DFT results

Compound; Symmetry; Case; Method; Mean atomic volume [Å^3/atom]; experiment
C9H7N5; P-1; at 1.5 GPa; rVV10; 9.2; C9H7N5 (P-1) at ambient pressure: volume 10.68 Å³/atom (293 K, diffraction)